First-principles data

A15 trivanadium silicide (space group Pm-3n) by DFT (LDA) (remark: doubtful: it includes the strain energy of another functional's geometry) => E_form -0.51 eV/atom [expt.: formation enthalpy = -37 kcal/mol (A15, 298 K)]
monoclinic Sr2CaMgCd2Sb2As2 (space group Cm) by hybrid DFT (HSE06) => computed E_g 0.89 eV
galena (lead sulfide) (space group Fm-3m) by DFT (r2SCAN) => B_0 58 GPa [expt.: bulk modulus = 52 GPa]
Sr2MgGa7 (space group P-4m2) by DFT (r2SCAN) => density of states N(E) averaged over approximately E_F ± 0.4 eV 0.221 states/eV per atom
body-centered cubic gold by DFT (LDA) => V/N 16.8 Å^3/atom [expt.: Au (Fm-3m): volume = 16.88 Å³/atom (293 K, diffraction)]
hexagonal PuRh3B2 (space group P6/mmm) by hybrid DFT (HSE06) => magnetic moment 0.96 Bohr magnetons per atom
monoclinic La2S3 (lanthanum sulfide) (space group P2_1/m) by hybrid DFT (HSE06) => computed E_g 1.65 eV [expt.: La2S3 (phase not stated): band gap = 2.8 eV]
tetragonal LaPrS2Cl2 (space group P4mm), superlattice, 1/1 stacking by DFT (r2SCAN) (remark: doubtful: the cell isn't fully relaxed) => V/N 23.3 Å^3/atom
TaMoC2 (space group P-6m2), 4 + 4 superlattice by DFT (r2SCAN) => E_form -0.23 eV/atom
rutile-type zirconia by hybrid DFT (HSE06) => density 5.340 g/cm³, mean NN distance 2.101 angstrom, lattice parameter a 4.857 angstrom, lattice constant c 3.249 angstrom, average distance from Zr to its 6 nearest neighbors 2.101 angstrom [expt.: ZrO2 (phase not stated): density = 5.8 g/cm³ (engineering ceramic)]
tetragonal Co3Pt (space group P4/mmm) by EAM (force field) => V/N 12.0 Å^3/atom
MgPd3Cu2 (space group P-3m1) by hybrid DFT (HSE06) => computed E_g 0.00 eV
tetragonal NbPt3 (space group I4/mmm) by MACE-MPA-0 (machine-learned potential) => E_form -0.66 eV/atom
orthorhombic WRh2Ni (space group Amm2) by PET-OMat-S (machine-learned potential) => Debye temperature from elastic constants 417.8 K
SiP (silicon phosphide), freestanding sheet, parallel bilayer, P-on-P stacking by HSEsol => computed E_g 1.76 eV
Lu2NiIrAl4 (space group C2/m), 2 + 2 superlattice by DFT (r2SCAN) => V/N 17.5 Å^3/atom
ZrCuSi (space group Pnma) by PET-OMat-S (machine-learned potential) => E_form -0.67 eV/atom
B11 TiAg (space group P4/nmm) by DFT (LDA) (remark: doubtful: the average over energy may be far from the value at the Fermi level itself, and can even change the other way) => density of states N(E) averaged over approximately E_F ± 0.4 eV 0.622 states/eV per atom
2H Cu3Al martensite by DFT (PBEsol) => density of states N(E) averaged over approximately E_F ± 0.4 eV 0.306 states/eV per atom
LaScZr2P4 (space group P21/m), 2 + 2 superlattice by DFT (r2SCAN) => E_form -1.60 eV/atom
tetragonal Cu2CdGeSe2S2 (space group P-42m), superlattice, 2/2 stacking by DFT (PBEsol) => E_form -0.38 eV/atom
orthorhombic TiWRu6Al4 (space group Pmma), superlattice, 2/2 stacking by DFT (r2SCAN) => V/N 13.8 Å^3/atom
orthorhombic AgAuCu2Co2Sn2 (space group Pmmm), superlattice, 1/1 stacking by OFR2 (remark: doubtful: it includes the strain energy of another functional's geometry) => E_form 0.14 eV/atom
orthorhombic Hf4C3S (space group Cmmm) by mBEEF (remark: doubtful: it includes the strain energy of another functional's geometry) => E_form -1.11 eV/atom